First-principles data

Calculations on beta-Sn (I41/amd) with GFN1-xTB (tight binding) yield a volume of 22.3 Å^3/atom. Measurements on it find a volume of 27.06 Å³/atom (298 K, diffraction).

Calculations on AuCu3-type Pd₃Mg with PET-OMAD-S (machine-learned potential) yield a volume of 14.9 Å^3/atom.

Calculations on CdCl2-type CdBr2 (R-3m) with PET-OMAD-S+D3(BJ) (machine-learned potential) yield a volume of 26.8 Å^3/atom.

Calculations on MoHfN₂ (P6̄m2, No. 187) with PET-OMAD-S (machine-learned potential) yield a volume of 10.5 Å^3/atom.

Calculations on KAuF4 (I4/mcm) with optB88-vdW yield a volume of 17.2 Å^3/atom. In the lab, it shows a volume of 17.01 Å³/atom (diffraction).

With PET-OMAD-S (machine-learned potential), we obtain for ZnSr₂N₂ (I4/mmm, No. 139) a volume of 18.5 Å^3/atom. Experimentally, ZnSr2N2 (I4/mmm) has a volume of 19.24 Å³/atom (diffraction).

With PBEsol, we obtain for wurtzite GaN (P6₃mc, No. 186) (at 8 GPa) a volume of 10.9 Å^3/atom. Experiment gives GaN (P63mc) at ambient pressure a volume of 11.52 Å³/atom (diffraction).

Calculations on Al₂CuIr (P4/mmm, No. 123) with PBE yield a volume of 13.6 Å^3/atom.

Calculations on A15 GaNb₃ with PBEsol yield a volume of 16.8 Å^3/atom. In experiments on it, the volume is 17.21 Å³/atom (diffraction).

Calculations on ordered Sc₀.₅Al₀.₅N (R3m, No. 160) (+1% uniaxial strain along [1-100]) with PBEsol yield a volume of 12.4 Å^3/atom.

With r²SCAN, we obtain for L11 CuPt a volume of 13.6 Å^3/atom.

With PBE+D3, we obtain for ordered In₀.₅Ga₀.₅N (R3̄m, No. 166) (-1% biaxial strain in the (0001) plane) a volume of 11.0 Å^3/atom.

With PBEsol, we obtain for zinc-blende AlAs (F4̄3m, No. 216) (at 1.5 GPa) a volume of 22.5 Å^3/atom. In experiments on AlAs (F-43m) at ambient pressure, the volume is 22.67 Å³/atom (diffraction).

Calculations on V₂C (P3̄m1, No. 164) with PBE yield a volume of 10.9 Å^3/atom. In experiments on V2C (Pbcn), the volume is 10.99 Å³/atom (diffraction).

Calculations on Pb2Si (Fm-3m) with r²SCAN yield a volume of 29.5 Å^3/atom.

Calculations on cubic BAs (F-43m) (+1.2% biaxial strain in the (001) plane) with PBE+D3 yield a volume of 14.0 Å^3/atom. Measurements on unstrained BAs (F-43m) find a volume of 13.63 Å³/atom (diffraction).

Calculations on AlBP₂ (P4̄m2, No. 115) (at 10 GPa) with PBEsol yield a volume of 14.6 Å^3/atom.

Calculations on zinc-blende ZnTe with PET-OMat-S (machine-learned potential) yield a volume of 29.5 Å^3/atom. Experiment gives ZnTe (F-43m) a volume of 28.08 Å³/atom (diffraction).

Calculations on WTiTaC₃ (I4mm, No. 107) with PBEsol yield a volume of 10.4 Å^3/atom.

With PET-OMAD-S (machine-learned potential), we obtain for Na₄Br₃F (Pm3̄m, No. 221) a volume of 23.6 Å^3/atom.

With PET-OMat-S (machine-learned potential), we obtain for cubic perovskite CsCdBr3 (Pm-3m) a volume of 35.5 Å^3/atom. When CsCdBr3 (Pm-3m) is measured, the volume is 30.28 Å³/atom (diffraction).

Calculations on rock-salt ZrN (Fm3̄m, No. 225) (at 10 GPa) with r²SCAN yield a volume of 11.6 Å^3/atom. Experiment gives ZrN (Fm-3m) at ambient pressure a volume of 11.99 Å³/atom (diffraction).

With r²SCAN, we obtain for antiperovskite InSc₃N a volume of 17.7 Å^3/atom. Experiment gives it a volume of 17.60 Å³/atom (diffraction).

Calculations on cubic perovskite RuBaO₃ (Pm3̄m, No. 221) with r²SCAN (remark: doubtful) yield a volume of 13.0 Å^3/atom. Experimentally, RuBaO3 (R-3m) has a volume of 13.78 Å³/atom (diffraction).